DFT results

| crystal | space group | system | functional | remark | electron affinity (EA) [eV] | experiment |
|---|---|---|---|---|---|---|
| B1 P1 | - | (110)-oriented film, thickness t ≈ 10 Å | LAK | - | 4.9 | - |
| rock salt CaTe(001) slab | - | film 15.7 angstroms in thickness | PBEsol+D3(BJ) | - | 3.1 | CaTe (Fm-3m): electron affinity = 3.53 eV (temperature dependence of conductivity and thermionic emission) |
| orthorhombic tridymite (SiO2) | C2221 | (110) surface plane, film 4.4 angstroms in thickness | WC | - | 2.3 | SiO2 (amorphous): electron affinity = 0.9 eV (298 K) |
| Ba1 Ga1 La1 O4(100) slab | I4mm | film 7.9 angstroms in thickness | PBE0@PBE | - | 1.7 | - |
| Ge5 S4 Se4 Sn3 | Pm | 2D sheet, 1 monolayer | r²SCAN+rVV10 | doubtful | 4.0 | - |
| ordered Mg0.5Zn0.5Se(11-20) slab | R3m | film 8.2 angstroms in thickness | PBEsol | - | 3.7 | - |
| HfSiC2 | P63mc | (11-20) surface, 6.6 Å film | PBE | - | 2.7 | - |
| Cd1 Mg2 O4 Zn1(010) slab | Cm | film 6.7 angstroms in thickness | PBE | - | 4.0 | - |
| S1 Sb2 Te2 | R3m | 2D sheet, 2-layer-thick film | r²SCAN+rVV10 | doubtful | 5.4 | - |
| 6H-CdI2 | P-3m1 | 2D sheet, 3-layer-thick film | PBE+D3(BJ) | - | 4.0 | - |
| ordered In0.5Ga0.5Sb(11-20) slab | P3m1 | film 4.5 angstroms in thickness | PBEsol | - | 3.8 | - |
| tungstenite (WS2) | P63/mmc | 2D sheet, 3-layer-thick film | LDA | - | 4.3 | WS2 (R3m): electron affinity = 3.62 eV (film, 1 layer, inverse photoemission with UPS) |
| As1 O1 Y1 Zn1(100) slab | P4/nmm | film 4.0 angstroms in thickness | PBE | - | 3.2 | - |
| PbSnTe2 | R-3m | (11-20) surface, 4.5 Å film | LDA | - | 4.0 | - |
| ordered GeS0.25Se0.75 | - | 2D sheet | PBEsol | - | 3.4 | - |
| In1 N1(11-20) slab | - | film 7.1 angstroms in thickness | PBE | - | 4.8 | In1 N1 (P63mc): electron affinity = 5.8 eV (approximate value) |
| ordered Ge0.5Si0.5O2(110) slab | I41md | film 8.6 angstroms in thickness | PBEsol | - | 5.4 | - |
| ordered Hf0.5Zr0.5O2(010) slab | Pc | film 5.0 angstroms in thickness | PBEsol | - | 3.8 | - |
| Ga3 Se2 Te1 | Cm | 2D sheet, 1 monolayer | PBE0@PBE | - | 3.2 | - |
| O5 Ta2(010) slab | Pmmn | film 13.0 angstroms in thickness | r2SCAN | doubtful: the cell's symmetry or starting geometry may have kept it from a lower structure | 4.5 | O5 Ta2 (phase not stated): electron affinity = 3.2 eV |
| ilmenite-type NiTiO3(0001) slab | - | film 9.2 angstroms in thickness | PBEsol+U | - | 3.4 | - |
| Ga1 In1 Se1 Te1 | Cm | 2D sheet, 1 monolayer | HSE06@PBE | doubtful | 4.0 | - |
| Cd1 Sb1(010) slab | Pbca | film 4.1 angstroms in thickness | LDA | - | 3.8 | - |
| fergusonite YNbO4 | C2/c | (010) surface, 16.4 Å film | HSE06@PBE | - | 3.0 | - |
| coccinite (HgI2) | - | 2D sheet, 2-layer-thick film | PBE+D3(BJ) | - | 4.5 | - |
| α-PbO | - | 2D sheet, 3-layer-thick film | rev-vdW-DF2 | - | 2.7 | - |
| F6 Li2 Ti1(001) slab | P42/mnm | film 18.1 angstroms in thickness | r²SCAN+D3(BJ)-ATM | - | 3.7 | - |
| Sn2SSe | Amm2 | sheet, 1 layer | PBEsol | doubtful | 3.4 | - |
| La1 O3 Y1(11-20) slab | P3m1 | film 7.6 angstroms in thickness | rev-vdW-DF2 | - | 1.7 | - |
| N2 O1 Ti2(010) slab | Cmc21 | film 6.1 angstroms in thickness | PBE | - | 2.8 | - |
| ordered Si0.5Ge0.5(010) slab | Imm2 | slab thickness 17.8 Å, H-passivated | HSE03 | - | 3.4 | - |
| Al2BAs3 | P3m1 | (11-20) surface, 7.6 Å film | PBEsol | - | 4.4 | - |